Au₂RhTa in P4/mmm; PET-OMAD-S (machine-learned potential) (remark: doubtful: it relaxed to a cell whose proportions differ from the given one's by over 8%; without LO-TO splitting); highest zone-center phonon: 168 cm⁻¹
ZrAg₃NaSe₄ in P-43m, (111) biaxial strain, ε = +2%; DFT-r2SCAN (remark: without LO-TO splitting); highest zone-center phonon: 267 cm⁻¹
ordered InP₀.₅As₀.₂₅Sb₀.₂₅ in P3m1, -3% biaxial strain in (0001), no Poisson relaxation; DFT-r2SCAN (remark: without LO-TO splitting); highest zone-center phonon: 339 cm⁻¹
AlPtY₂ in Amm2; PET-MAD-S 1.6 (machine-learned potential) (remark: without LO-TO splitting); highest zone-center phonon: 277 cm⁻¹
Sr₃Ra₃Se₂O₄ in P-1; DFT-PBEsol (remark: without LO-TO splitting); highest zone-center phonon: 412 cm⁻¹
Ga₃BNSb₃ in Amm2; DFT-PBEsol (remark: without LO-TO splitting); highest zone-center phonon: 612 cm⁻¹
Nb3Rh in Fm-3m; DFT-PBEsol (remark: without LO-TO splitting); highest zone-center phonon: 227 cm⁻¹
InMn₂AgTe₄ in I-42m, (001) biaxial strain, ε = +0.75%; DFT-HSE06 (remark: without LO-TO splitting); highest zone-center phonon: 183 cm⁻¹
Sn₂ZrS₅Se in Cm; r2SCAN+rVV10 (remark: without LO-TO splitting); highest zone-center phonon: 337 cm⁻¹
rutile MoO2 in P42/mnm, +1.2% shear strain between [110] and [001]; SevenNet-l3i5 (machine-learned potential) (remark: without LO-TO splitting); highest zone-center phonon: 815 cm⁻¹; vs measured: MoO2 (monoclinic, P21/c): highest zone-centre phonon 740 cm⁻¹ (film, Raman spectroscopy)
In₂YRbF₆ in R3; DFT-PBEsol (remark: without LO-TO splitting); highest zone-center phonon: 443 cm⁻¹
Al₅Ru₃ in I4mm; DFT-PBEsol (remark: without LO-TO splitting); highest zone-center phonon: 401 cm⁻¹
GaIn₅As₂Sb₄ in C2, (001) biaxial strain, ε = +4.5%; PET-OMAD-S (machine-learned potential) (remark: without LO-TO splitting); highest zone-center phonon: 201 cm⁻¹
Li₄OI₂ in I4/mmm, constrained to the Li₄OBr₂ lattice; r2SCAN+D3(BJ)-ATM (remark: without LO-TO splitting); highest zone-center phonon: 631 cm⁻¹
Sn₂ZnBeAs₄ in I-4; DFT-PBEsol (remark: without LO-TO splitting); highest zone-center phonon: 513 cm⁻¹
GaHg₂CuTe₄ in I-4; PET-OMat-S (machine-learned potential) (remark: without LO-TO splitting); highest zone-center phonon: 188 cm⁻¹
PtTi₄ in R-3m; PET-OMat-S (machine-learned potential) (remark: without LO-TO splitting); highest zone-center phonon: 250 cm⁻¹
ordered In₀.₅Ga₀.₅Se₀.₇₅Te₀.₂₅ in Cm, (100) biaxial strain, ε = -1%; r2SCAN+D3(BJ) (remark: without LO-TO splitting); highest zone-center phonon: 285 cm⁻¹
Y₃Si₂ in R-3m; r2SCAN+D3(BJ) (remark: without LO-TO splitting); highest zone-center phonon: 273 cm⁻¹
GaAlAsBi in P3m1; DFT-PBEsol (remark: without LO-TO splitting); highest zone-center phonon: 341 cm⁻¹
Cd₃Pt₂Sr in P6/mmm; SevenNet-l3i5 (machine-learned potential) (remark: without LO-TO splitting); highest zone-center phonon: 183 cm⁻¹
Sc2ZnPd in Fm-3m; PET-MAD-S 1.6 (machine-learned potential) (remark: without LO-TO splitting); highest zone-center phonon: 229 cm⁻¹
AlBaF₆ in Fm-3m; DFT-HSE06 (remark: without LO-TO splitting); highest zone-center phonon: 572 cm⁻¹
Mg₂SrH₆ in P-31m, (11-20) biaxial strain, ε = -2.25%; DFT-PBEsol (remark: without LO-TO splitting); highest zone-center phonon: 1356 cm⁻¹
BiCaAsO₆ in P312, (11-20) biaxial strain, ε = -1%; DFT-r2SCAN (remark: without LO-TO splitting); highest zone-center phonon: 670 cm⁻¹
InAl3Se4 in P63mc, at 1.5 GPa; r2SCAN+D3(BJ) (remark: without LO-TO splitting); highest zone-center phonon: 467 cm⁻¹
V3InO6 in R3; MACE-MPA-0 (machine-learned potential) (remark: without LO-TO splitting); highest zone-center phonon: 661 cm⁻¹
CuZr₂Sc₂ in I4/mmm; MACE-MPA-0 (machine-learned potential) (remark: without LO-TO splitting); highest zone-center phonon: 161 cm⁻¹
ordered Hf₀.₅Zr₀.₅SSe in Cm, +3% axial strain in the [010] direction; optB88-vdW (remark: without LO-TO splitting); highest zone-center phonon: 297 cm⁻¹
Al₃B₃As₄Sb₂ in P3m1, (0001) biaxial strain, ε = +1.5%; SevenNet-l3i5+D3(BJ) (machine-learned potential) (remark: without LO-TO splitting); highest zone-center phonon: 698 cm⁻¹
AlInMn in P4₂/mmc; DFT-PBEsol (remark: not the ground state; without LO-TO splitting); highest zone-center phonon: 314 cm⁻¹
Mn₂V₃TaTi₄ in Amm2, +1% axial strain in the [100] direction; PET-OMAD-S (machine-learned potential) (remark: without LO-TO splitting); highest zone-center phonon: 297 cm⁻¹